First-principles data

DFT (PBEsol) gives Sc3YO6 in R-3 (remark: without LO-TO splitting) a highest optical phonon frequency at Γ of 665 cm-1.

AM05 gives Fe4Pd6ZnAg in I4/mmm a net magnetization of 1.14 μB/atom.

r2SCAN meta-GGA predicts that Rb2PdS2 in Immm (-0.5% uniaxial strain along [100]) has a frequency of the lowest Γ-point optical mode (negative values denote imaginary frequencies) of 58.43 cm-1, an average ε_∞ of 5.074 and a zero-frequency electronic refractive index (directional average) of 2.253.

PET-OMat-S (machine-learned potential) predicts that h-BN-type ZnO has a cell volume per atom of 11.9 Å³ per atom. In the lab, ZnO (P63mc) shows a volume of 11.80 Å³/atom (diffraction).

HSE06 hybrid DFT predicts that InBiV2O8 in I-4m2 (remark: doubtful: the cell and its end members may not have kept one structure) has a ΔH_mix relative to BiVO4 (I41/amd) and InVO4 (I41/amd) of 30.10 meV/atom.

PET-OMAD-S+D3(BJ) (machine-learned potential) gives 2H-SnS2 in P-3m1 (remark: doubtful: it relaxed to a cell whose proportions differ from the given one's by over 8%) a cell volume per atom of 21.0 Å³ per atom.

AM05 predicts that L12 Pd3Sn in Pm-3m (+1.2% biaxial strain in the (001) plane) (remark: without LO-TO splitting) has a highest optical phonon frequency at Γ of 207 cm-1.

DFT (PBEsol) gives MgGa2SiSb4 in I-42m an elastic stiffness c33 of 69.21 GPa, an elastic stiffness c44 of 31.83 GPa, a ν_H of 0.285, a v_L (polycrystal) of 4.120 km/s, a polycrystalline shear wave velocity of 2.258 km/s and a Θ_D (elastic) of 243.2 K.